DFT results

With DFT (PBEsol), we obtain for Cd₂MgO₃ in Cc, no. 9 a cell volume per atom of 14.5 Å3/atom.
Calculations on Hf₃La in P6̄m2, no. 187 with HSEsol yield a cell volume per atom of 24.6 Å3/atom.
Calculations on InScZnLi₂Se₄S in Cm, no. 8 with r2SCAN meta-GGA yield a cell volume per atom of 24.8 Å3/atom.
With PET-OMat-S (machine-learned potential), we obtain for MoNiO₃ in R3̄, no. 148 ((0001) plane strained biaxially by -1%) (remark: doubtful: it relaxed to a cell whose proportions differ from the given one's by over 8%) a cell volume per atom of 11.2 Å3/atom.
With DFT (PBEsol), we obtain for Hg2Cd2Se3Te in Pm a cell volume per atom of 29.9 Å3/atom.
Calculations on MgTe in R3̄m, no. 166 with PET-OMat-S+D3(BJ) (machine-learned potential) yield a cell volume per atom of 31.8 Å3/atom. In the lab, MgTe (P63mc) shows a volume of 32.42 Å³/atom (diffraction).
With r2SCAN meta-GGA, we obtain for RhPt2Mg3 in P4/mmm a cell volume per atom of 15.1 Å3/atom.
Calculations on TiIrAl2 in Cmmm with HSE06 hybrid DFT yield a cell volume per atom of 14.8 Å3/atom.
With HSE06+D3(BJ), we obtain for ScSb₂Se₂S₂Br in C2/m, no. 12 (-2% axial strain in the [010] direction) a cell volume per atom of 23.4 Å3/atom.
With r2SCAN+D3(BJ), we obtain for ordered In₀.₅Ga₀.₅TeI in P1, no. 1 a cell volume per atom of 37.6 Å3/atom.
With PET-OMAD-S (machine-learned potential), we obtain for α-SnS in Pnma, no. 62 (3 GPa) a cell volume per atom of 21.8 Å3/atom. When SnS (Pnma) at ambient pressure is measured, the volume is 24.54 Å³/atom (diffraction).
Calculations on Pt₂Nb in Immm, no. 71 (+2% axial strain in the [010] direction) with DFT (PBEsol) yield a cell volume per atom of 15.6 Å3/atom. Experimentally, unstrained Pt2Nb (Immm) has a volume of 15.60 Å³/atom (diffraction).
Calculations on MoS₃ in Imma, no. 74 with HISS yield a cell volume per atom of 18.8 Å3/atom.
Calculations on SnNiPdTi in F4̄3m, no. 216 with DFT (PBEsol) yield a cell volume per atom of 15.1 Å3/atom.
Calculations on BiAgCs₂Br₆ double perovskite with HSE06 hybrid DFT yield a cell volume per atom of 37.2 Å3/atom.
With OFR2, we obtain for Ni₂PdCoN in P4/mmm, no. 123 a cell volume per atom of 10.6 Å3/atom.
With r2SCAN meta-GGA, we obtain for ordered SnPtS₃.₅Te₀.₅ in Cm, no. 8 a cell volume per atom of 23.3 Å3/atom.
Calculations on WMo6 in R-3m with N12 yield a cell volume per atom of 15.5 Å3/atom.
With PET-OMAD-S+D3(BJ) (machine-learned potential), we obtain for AlB₂N₂P in I4̄m2, no. 119 (-3% axial strain in the [110] direction) a cell volume per atom of 9.1 Å3/atom.
Calculations on SiTe in Cmc21 (-3% biaxial strain in the (010) plane) with rev-vdW-DF2 yield a cell volume per atom of 27.5 Å3/atom.
Calculations on PbTe in P6₃/mmc, no. 194 (-1.6% axial strain in the [112̄0] direction) with GAM yield a cell volume per atom of 39.0 Å3/atom. When unstrained PbTe (Fm-3m) is measured, the volume is 33.36 Å³/atom (120 K, diffraction).
Calculations on In3GaSe4 in R3m with HSE06+D3(BJ) yield a cell volume per atom of 26.9 Å3/atom.
Calculations on HgZn₂AgMg₂ in C2/m, no. 12 with r2SCAN meta-GGA yield a cell volume per atom of 18.2 Å3/atom.
Calculations on Al₂CdS₄ in P4̄2m, no. 111 with PET-OMat-S (machine-learned potential) yield a cell volume per atom of 23.0 Å3/atom. When Al2CdS4 (I-4) is measured, the volume is 22.82 Å³/atom (diffraction).